DFT results

At the SevenNet-0+D3(BJ) (machine-learned potential) level, Rb2KTlI4 (space group P2/m) shows a volume of 45.8 Å³/atom.

According to hybrid DFT (HSE06), Ti4PtPd (space group P4/mmm) has a density of states within about 0.2 eV of the Fermi energy of 0.460 states/eV per atom.

According to DFT (PBEsol), Ga2PSb (space group I-42d) has a volume of 23.9 Å³/atom.

According to DFT (LDA), K2Na2OSe (space group P4mm) (biaxial ε∥ = +0.8%, (100) plane) has a volume of 20.9 Å³/atom.

At the DFT (r2SCAN) level, molybdenum monophosphide (MoP) (space group Pnma) (remark: without LO-TO splitting) shows a highest Γ-point phonon frequency of 410 cm⁻¹. Experiment gives MoP (P-6m2) a highest zone-centre phonon of 409 cm⁻¹ (single crystal, Raman at room temperature).

According to DFT (r2SCAN), AgCd2AlTe4 (space group I-42m) (at 1.5 GPa) has a volume of 31.9 Å³/atom.

At the DFT (PBEsol) level, CuAuMnGeSe4 (space group I-4) shows a volume of 22.9 Å³/atom.

At the BEEF-vdW level, ScTiW4 (space group F-43m) shows a ν (Hill average) of 0.324, a polycrystalline P-wave velocity of 4.875 km s⁻¹, a polycrystalline transverse sound velocity of 2.490 km s⁻¹ and a Debye temperature derived from elastic moduli of 316.8 K.

At the optB86b-vdW level, Ge13C (space group I-4m2) shows a density of states within about 0.4 eV of the Fermi energy of 0.095 states/eV per atom.

At the DFT (r2SCAN) level, Rb2Li3I5 (space group C2/m) shows a volume of 36.9 Å³/atom.

At the r2SCAN+rVV10 level, Nb3In (space group P4/mmm) shows a density of states within about 0.4 eV of the Fermi energy of 0.603 states/eV per atom.

At the evGW0@r2SCAN level, In4AlP5 (space group I-4) shows a calculated minimum direct band gap of 1.898 eV. Experimentally, Al0.2In0.8P (P63mc) has a band gap of 1.8 eV (nanostructure, 300 K, broad cathodoluminescence peak assigned to the shell).